Calculated properties

Task: estimate the HSE12s result for an atomically thin sheet of TlCuSe (P4/nmm, no. 129) (1L).
Answer: electron affinity 2.20 eV

When LiAs (P21/c) is measured, a = 5.79, b = 5.24, c = 10.7 Å (on the paper's own axes) and the density is 3.77 g/cm³ (monoclinic, X-ray).
Q: What does DFT (PBEsol) give for LiAs (P2$_{1}$/c, no. 14)?
A: The lattice constant a is 5.754 Å, the lattice constant b is 5.245 Å, the lattice constant c is 10.58 Å, the density is 3.848 g/cm³, the mean distance to the nearest neighbour is 2.563 Å and the β of the conventional cell is 117.7 °.

Q: What does DFT-LDA give for Sb at the Se position (next to 1 Hf and 2 Ta) in TiHf$_{2}$TaSe$_{8}$ (C2/m, no. 12) (site fraction 1/24)?
A: The density of states within about 0.4 eV of the Fermi level is 0.371 states/eV per atom.

Task: estimate the SevenNet-l3i5 (machine-learned potential) result for Y5SiSe5 (C2/m).
Answer: lowest optical phonon at the zone centre (negative if imaginary) 59.79 cm⁻¹